rhombohedral KN$_{3}$ in #166 | GGA-PBEsol | E$_{f}$: -0.24 eV per atom [expt.: KN3 (I4/mcm): formation enthalpy = -0.33 kcal/mol, or -0.00358 eV/atom]
rock-salt ZnO in #225 | MACE-MPA-0+D3(BJ) (machine-learned potential) | mean atomic volume: 10.0 A^3/atom [expt.: ZnO (P63mc): volume = 11.90 Å³/atom (293 K, diffraction)]
SnGeSi8 in Cm | GGA-PBEsol | G$_{Hill}$: 54.60 GPa | VRH Young's modulus: 134.5 GPa | highest Γ-point phonon frequency of the simulation cell: 491.9 1/cm | alloy formation enthalpy from the C2/m parent compounds GeSi$_{4}$ and SnSi$_{4}$: 4.407 meV/atom | Poisson's ratio (Voigt–Reuss–Hill average): 0.232 | empirically estimated Vickers hardness: 8.244 GPa
monoclinic ordered W$_{0.5}$Mo$_{0.5}$Al in #6 | HSE (remark: doubtful) | avg. Fermi velocity v$_{F}$: 5.701 10⁵ m/s
trigonal Ga$_{2}$PBi in #156 | r²SCAN | DOS near E$_{F}$ (about ±0.2 eV): 0.113 states/eV per atom
orthorhombic Cr$_{2}$FeAl in #47 | BLYP (remark: doubtful: the run may have ended in a false, metastable or unconverged electronic or spin state) | mean atomic volume: 12.1 A^3/atom
Cs2K2Mg4SbAs3 in I4mm, +0.75% biaxial strain in the (001) plane | PET-OMAD-S (machine-learned potential) | lowest ω$_{opt}$(Γ) (< 0 if imaginary): 51.09 1/cm
tetragonal AgAl$_{4}$Si in #141 | HSE | calculated band-gap energy: 0.00 eV
orthorhombic Mo$_{2}$Pd$_{5}$Ir in #38 | GGA-PBEsol (remark: without LO-TO splitting) | maximum zone-center phonon frequency (no LO-TO splitting): 233 1/cm
Ca2HfSnO6 in C2/m | HSE | calculated direct gap E$_{g}$,dir: 5.871 eV
monoclinic ordered ZnS$_{0.6}$Te$_{0.4}$ in #5, -3% [010] uniaxial strain | HSE | unit-cell edge length a: 12.88 angstrom | cell parameter along the b axis: 5.539 angstrom | c: 9.122 angstrom | D$_{calc}$: 4.889 g/cm³ | average distance from each atom to its closest neighbor: 2.413 angstrom | shortest Zn–neighbor distance in the first coordination shell: 2.356 angstrom
tetragonal La$_{2}$Zn$_{2}$PSbO$_{2}$ in #99, +1.5% [100] uniaxial strain | GGA-PBEsol | mean atomic volume: 19.1 A^3/atom
MgCd3Ge8 in R-3m | MACE-MPA-0 (machine-learned potential) | mean atomic volume: 22.5 A^3/atom
monoclinic TlBr$_{2}$I in #12 | rev-vdW-DF2 | E$_{f}$: -0.72 eV per atom
orthorhombic CoB in #62, under biaxial strain of +1.6% in the (001) plane, other dimensions fixed | r²SCAN | calculated band-gap energy: 0.00 eV [expt.: unstrained CoB (Pnma): band gap = 0 eV (a metal, no gap)]
C11b Cr$_{2}$Al in #139, -1.6% equibiaxial strain in (110) | HISS | mean atomic volume: 11.8 A^3/atom
HfTeSe in C2/m | r2SCAN+D3(BJ) | mean atomic volume: 28.3 A^3/atom
orthorhombic Ca$_{2}$SnO$_{4}$ in #55, under 9 GPa | vdW-DF3-opt1 | calculated band-gap energy: 3.10 eV [expt.: Ca2SnO4 (Pbam) at ambient pressure: band gap = 5.05 eV]
hexagonal CdS in #186, under 10 GPa | GGA-PBEsol | mean atomic volume: 21.8 A^3/atom [expt.: CdS (F-43m) at ambient pressure: volume = 24.81 Å³/atom (diffraction)]
trigonal SnPt$_{2}$Se$_{6}$ in #164, +1% equibiaxial strain in (0001) | r2SCAN+D3(BJ) | DOS near E$_{F}$ (about ±0.2 eV): 0.100 states/eV per atom | E$_{strained}$ − E$_{unstrained}$: 2.315 meV/atom | average in-plane stress (tensile positive): 1.586 GPa
orthorhombic SiSe in #36 | r2SCAN+rVV10 | unit-cell edge length a: 3.506 angstrom | cell parameter along the b axis: 14.04 angstrom | c: 3.965 angstrom | D$_{calc}$: 3.642 g/cm³ | average distance from each atom to its closest neighbor: 2.302 angstrom
cubic Hf$_{4}$Ir$_{4}$BiSb$_{3}$ in #215 | MACE-MPA-0 (machine-learned potential) | mean atomic volume: 21.4 A^3/atom
GaAlN2 in R-3m, +0.75% uniaxial strain along [0001] | r²SCAN | calculated band-gap energy: 2.56 eV
orthorhombic WAlO$_{4}$ in #65, -3% [001] uniaxial strain | rMS-RPBEl | mean atomic volume: 10.0 A^3/atom [expt.: unstrained WAlO4 (C2/m): volume = 9.78 Å³/atom (diffraction)]
Ag2HgGeTe4 in I-4, +0.75% biaxial strain in the (001) plane | HSE | calculated direct gap E$_{g}$,dir: 0.560 eV | E$_{strained}$ − E$_{unstrained}$: 0.422 meV/atom | average in-plane stress (tensile positive): 0.300 GPa
CaPtGaAl2 in I4mm | GGA-PBEsol | intrinsic resistivity at 300 K: 12.4 μΩ cm
tetragonal Li$_{2}$ZnAsS$_{4}$ in #121 | r²SCAN | D$_{calc}$: 2.860 g/cm³ | average distance from each atom to its closest neighbor: 2.353 angstrom | unit-cell edge length a: 5.362 angstrom | c: 11.40 angstrom | average Li-site bond length (4 nearest neighbors): 2.409 angstrom
monoclinic Hg$_{2}$PCl$_{2}$ in #12 | HSE06+BSE | refractive index at 589 nm including excitonic effects: 2.887
ScNbAs in P4/nmm | GGA-PBEsol | DOS near E$_{F}$ (about ±0.2 eV): 0.572 states/eV per atom | Drude plasma energy ħω_p averaged over directions: 3.803 eV | basal-plane Drude plasma energy ħω_p: 4.303 eV | ħω_p,c: 2.520 eV | orientationally averaged ρλ figure of merit: 16.51 10⁻¹⁶ Ω m² | basal-plane resistivity scaling figure of merit (ρ$_{0λ}$): 13.40 10⁻¹⁶ Ω m²
1T-VTe$_{2}$, under biaxial strain of -4.5% in the (0001) plane, other dimensions fixed | r2SCAN+D3(BJ)+SOC | DOS near E$_{F}$ (about ±0.2 eV): 0.631 states/eV per atom | largest on-site spin moment: 1.485 μB | highest atom-resolved orbital moment m$_{L}$ in absolute value: 0.029 μB
rhombohedral AlLaPtAu in #160 | PET-MAD-S 1.6 (machine-learned potential) | G$_{Hill}$: 35.63 GPa | VRH Young's modulus: 94.77 GPa | C$_{11}$: 157.1 GPa | C$_{12}$: 76.47 GPa | C$_{13}$: 65.41 GPa | C$_{33}$: 118.5 GPa
rhombohedral MgLu$_{3}$O in #166, in the unit cell of MgGd$_{3}$O | HSE | calculated band-gap energy: 0.00 eV